When alpha-tungsten diphosphide (ε_[100] = +3%, uniaxial) is calculated with DFT-LDA, the electronic density of states near the Fermi level (within about 0.2 eV) is 0.323 states/eV per atom.
When KHClI (Pm) (4 GPa) is calculated with DFT (PBEsol), the computed band gap Eg is 3.53 eV.
We ran HSE06 hybrid DFT on B2AsSb (R3m) (+2.4% biaxial strain in the (0001) plane) and found that its computed Eg (direct) is 1.663 eV.
We ran PET-OMat-S (machine-learned potential) on zinc-blende mercury selenide ((110) biaxial strain, ε = -2%) and found that its atomic volume is 30.1 A^3/atom. Experimentally, unstrained HgSe (F-43m) has a volume of 28.07 Å³/atom (diffraction).
When K3CdH5 (I4/mcm) is calculated with mBEEF, the E_f is -0.26 eV per atom.
We ran HSE06+D3 on orthorhombic SiS2 (Ibam) (+3% uniaxial strain along [100]) and found that its lattice constant a is 5.732 angstrom, its cell parameter along the b axis is 9.992 angstrom, its cell length c is 5.536 angstrom, its density is 1.932 g/cc, its ⟨dNN⟩ is 2.126 angstrom and its shortest Si–X distance (X in the first shell) is 2.126 angstrom. In the lab, SiS2 (Ibam) shows a = 5.564 Å (structure determination, on the paper's own axes). In the lab, unstrained SiS2 (Ibam) shows a density of 2020 kg/m³, or 2.02 g/cm³ (298 K).
We ran MACE-MPA-0 (machine-learned potential) on LaLuS3 (Pnma) and found that its minimum optical phonon frequency ω_min at the Γ point (imaginary modes negative) is 28.09 cm^-1.
We ran r2SCAN meta-GGA on TaZr3C4 (Pm-3m) (in the TaTi3C4 lattice) and found that its electron-phonon coupling parameter is 0.342 and its electronic MFP λe (T = 300 K) is 15.13 nm.
We ran DFT (PBEsol) on ZrTiTa4Mo6 (C2/m) (at 7.5 GPa) and found that its electronic density of states near the Fermi level (within about 0.4 eV) is 0.938 states/eV per atom.
We ran DFT (PBEsol) on ordered InP0.6Sb0.4 (I-4m2) and found that its GH is 25.52 GPa, its VRH-averaged elastic modulus E is 66.26 GPa, its C11 is 95.04 GPa, its C12 is 26.84 GPa, its C13 is 43.11 GPa and its C33 is 76.96 GPa.
When GeC7 (P-43m) is calculated with r2SCAN meta-GGA, the computed band gap Eg is 2.65 eV.
When Ga2AlSb2As (Imm2) is calculated with AM05 (remark: doubtful: it includes the strain energy of another functional's geometry), the E_f is -0.18 eV per atom.